According to r2SCAN, KFeO₃ (Pm3̄m, No. 221) (same cell size and shape as KOsO₃) has a mean nearest-neighbour distance of 2.102 Å and a ⟨dNN⟩ (Fe site, 6-fold coordination) of 1.941 Å.
According to HSEsol, ZrMo₂Se₈ (P3̄m1, No. 164) has a computed direct band gap of 0.680 eV.
According to HSE06, CuGe₂O₅ (P1̄, No. 2) has a net magnetic moment μ of 0.12 μ_B/atom.
At the PET-OMat-S (machine-learned potential) level, ordered Cu₂Cd₀.₅Hg₀.₅I₄ (Amm2, No. 38) shows a formation enthalpy of -0.40 eV atom⁻¹.
At the HSE06 level, PbCd3S4 (Cm) shows a relative energy vs. Pm ordering of 0.967 meV atom⁻¹.
According to HSE06, CsTiSe₂ (C2/c, No. 15) (-3% biaxial (100) strain at constant perpendicular cell length) (remark: doubtful) has a hole effective mass (harmonic mean over directions) of 4.335 m0.
According to B3PW91, ordered Rb₀.₅Na₀.₅AgTe (P3̄m1, No. 164) has a computed direct band gap of 1.626 eV.
At the PBEsol level, CrAl (Pm3̄m, No. 221) shows a length of lattice vector a of 3.016 Å, a mass density of 4.779 g cm⁻³ and a mean nearest-neighbour distance of 2.612 Å.
According to PET-OMat-S (machine-learned potential), Sc3IrRhPb (P4mm) has a relative energy vs. the I4/mmm ordering with 100% heteroatomic pairs of 10.99 meV atom⁻¹.
According to OFR2, Cr₄Sn (I4/m, No. 87) has a formation enthalpy of 0.23 eV atom⁻¹.
According to r2SCAN, Zr2Ni3Cu3 (R32) has a formation enthalpy of -0.29 eV atom⁻¹.
According to LDA, α-perfluoromethane (C2/c, No. 15) (at 4 gigapascals) has a computed direct band gap of 9.739 eV.
According to PBEsol, Ca₂CoAlO₆ (C2/m, No. 12) has an electronic DOS in a window of about ±0.2 eV centered on the Fermi energy of 0.447 states/eV per atom, a spin polarisation near the Fermi level of -96.55 % and a maximum site-projected spin moment of 1.103 μB.
At the vdW-DF-C09 level, Sr₂IrPt₃In₄ (P4̄m2, No. 115) shows a formation enthalpy of -0.54 eV atom⁻¹.
According to WC, Co₂PtNi₃ (P3m1, No. 156) ((0001) plane strained biaxially by -3.6%) has a net magnetic moment μ of 0.90 μ_B/atom.
According to PBEsol, Ag2CoNiAl4 (P4mm) has a lowest zone-center optical phonon frequency (negative if imaginary) of 61.82 cm⁻¹.
According to r2SCAN, Hf₂MnNi₂ (Immm, No. 71) has a volume of 15.7 Å^3/atom.
According to GW (G0W0 from PBE), m-hafnium(IV) oxide (-2.25% biaxial (001) strain at constant perpendicular cell length) has a computed direct band gap of 5.810 eV. Experimentally, unstrained HfO2 (monoclinic, P21/c) has a smallest direct gap of 5.61 eV (powder, 300 K, diffuse reflectance).
According to r2SCAN+D3(BJ), W₃SeS (Cmcm, No. 63) has a mass density of 12.76 g cm⁻³, a mean nearest-neighbour distance of 2.537 Å, a length of lattice vector a of 4.192 Å, a b-axis lattice constant of 19.60 Å, a unit-cell edge length c of 4.197 Å and an average distance from the W site to its first coordination shell of 2.768 Å.
At the r2SCAN+rVV10 level, C₂H₆Zn (P2₁/c, No. 14) (at 2 gigapascals) shows a computed band-gap energy of 4.41 eV.
According to rMS-RPBEl, Al₂TeS₄ (C2/m, No. 12) (strained +4.5% in shear between [010] and [100]) has a computed direct band gap of 2.039 eV.
According to LDA, PdIn₂F₅ (P4/mmm, No. 123) has a computed band-gap energy of 0.00 eV.
According to HSE06+D3(BJ), ordered Bi₂Te₁.₅S₁.₅ (Cm, No. 8) (remark: doubtful: it includes the strain energy of another functional's geometry) has a formation enthalpy of -0.29 eV atom⁻¹.
According to r2SCAN+rVV10, RhCu (I41/amd) has an electronic DOS in a window of about ±0.2 eV centered on the Fermi energy of 1.245 states/eV per atom and an average Fermi velocity of 2.199 10⁵ m/s.